First-principles data

At the r2SCAN level, beryllium diphosphide (P21/c) shows a mean atomic volume of 16 A^3/atom. At the r2SCAN level, rhenium germanide (ReGe2) (C2/m) shows a mean atomic volume of 16 A^3/atom. According to r²SCAN+rVV10, GaAsSe (R-3m) has a mean atomic volume of 25 A^3/atom. At the HSEsol level, CuPt-ordered InGaSb2 shows a mean atomic volume of 31 A^3/atom. At the r²SCAN+U level, dysprosium aluminum vanadium oxide (Dy2AlVO6) (P21/c) shows a mean atomic volume of 11 A^3/atom. At the r2SCAN level, antimony arsenide (P213) shows a mean atomic volume of 29 A^3/atom. Measurements on SbAs (R-3m) find a volume of 25.35 Å³/atom (diffraction). According to r²SCAN+rVV10, CaSnGe2Se4 (P-4m2) has a mean atomic volume of 25 A^3/atom. At the HSE06+D3 level, cesium calcium tin fluoride (Cs2CaSnF6) (Fm-3m) shows a mean atomic volume of 20 A^3/atom. At the r²SCAN+D3 level, platinum rhodium telluride (PtRhTe3) (P63mc) shows a mean atomic volume of 23 A^3/atom. At the r²SCAN+rVV10 level, TlBi3 (Pm-3m) shows a mean atomic volume of 31 A^3/atom. At the r2SCAN level, Y2Sc2Te3Se2S2 (P-1) shows a mean atomic volume of 27 A^3/atom. According to r2SCAN, orthorhombic calcium fluoride has a mean atomic volume of 12 A^3/atom. Experiment gives CaF2 (Fm-3m) a volume of 13.58 Å³/atom (diffraction). At the r2SCAN level, platinum niobium oxide (Pt2Nb3O7) (Pmma) shows a mean atomic volume of 14 A^3/atom. At the HSE06 level, Lu4ZrGe2O12 (C2/m) shows a mean atomic volume of 12 A^3/atom. At the r2SCAN level, Ba3Pb3Ti5SnO18 (Cm) shows a mean atomic volume of 13 A^3/atom. At the r2SCAN level, calcium scandium nitride (Ca4Sc3N5) (R-3m) shows a mean atomic volume of 17 A^3/atom.